When Cu2GaAlO4 (P-3m1) is calculated with DFT-PBEsol, the volume is 10.4 Å^3/atom.
Experiment gives HfO2 (Fm-3m) at ambient pressure a volume of 11.15 Å³/atom (diffraction). When cubic HfO$_{2}$ (pressure: 16 GPa) is calculated with PET-OMat-S (machine-learned potential), the volume is 10.3 Å^3/atom.
We ran DFT-PBEsol on B$_{3}$AlIn$_{2}$N$_{6}$ (No. 157) and found that its volume is 9.6 Å^3/atom.
When Sb (R-3m) is measured, the volume is 29.99 Å³/atom (78 K, diffraction). When rhombohedral Sb (No. 166) is calculated with PET-OMat-S (machine-learned potential), the volume is 32.0 Å^3/atom.